NaCl-type PrP by WC -> magnetization M 1.0 Bohr magnetons per atom
strontium ruthenium titanium oxide Sr$_2$RuTiO$_6$ (space group P4/mmm, #123), under biaxial strain of -0.8% in the (001) plane by DFT (PBE) (remark: doubtful) -> magnetization M 0.1 Bohr magnetons per atom
lanthanum iron aluminum oxide LaFeAl$_2$O$_6$ (space group P4/mmm, #123) by optB88-vdW -> magnetization M 0.5 Bohr magnetons per atom
intermetallic LaMn$_2$Zn$_3$ (space group Cmcm, #63) by DFT (PBE) -> magnetization M 1.1 Bohr magnetons per atom
BiCrNi2O6 (space group Ama2) by DFT (r2SCAN) -> magnetization M 0.0 Bohr magnetons per atom
intermetallic RhCo (space group R$\bar{3}$m, #166) by rSCAN -> magnetization M 1.4 Bohr magnetons per atom
calcium manganese phosphide CaMn$_2$P$_2$ (space group P$\bar{3}$m1, #164), using the SrMn$_2$P$_2$ cell parameters by WC -> magnetization M 0.7 Bohr magnetons per atom
FeCoPtNi (space group Pmmm) by DFT (PBEsol) -> magnetization M 1.4 Bohr magnetons per atom; vs experiment: FeCoPtNi (alloy, Fm-3m): saturation moment per atom 1.452 μB (50 K, isothermal magnetization)
iron chromium oxide Fe$_2$CrO$_4$ (space group Imma, #74) by DFT (r2SCAN) -> magnetization M 0.5 Bohr magnetons per atom; vs experiment: Fe2CrO4 (spinel, Fd-3m): saturation moment per atom 0.343 μB
HfVN2 (space group P4/mmm) by DFT (r2SCAN) (remark: not the ground state) -> magnetization M 0.5 Bohr magnetons per atom
lithium bismuth iron oxide Li$_3$BiFe$_2$O$_6$ (space group C2/m, #12) by DFT (r2SCAN) -> magnetization M 0.0 Bohr magnetons per atom
intermetallic RuFe (space group Pm$\bar{3}$m, #221) by DFT (LDA) -> magnetization M 1.3 Bohr magnetons per atom
intermetallic Ru$_2$CoNi (space group Fm$\bar{3}$m, #225), external pressure of 6 GPa by DFT (LDA) -> magnetization M 0.4 Bohr magnetons per atom
barium yttrium iron oxide BaYFe$_4$O$_7$ (space group P1, #1) by DFT (r2SCAN) -> magnetization M 0.1 Bohr magnetons per atom
manganese molybdenum phosphide MnMoP$_2$ (space group P$\bar{3}$m1, #164) by DFT (PBEsol) -> magnetization M 0.3 Bohr magnetons per atom
intermetallic RhNi$_2$Ag (space group P3m1, #156) by AM05 -> magnetization M 0.5 Bohr magnetons per atom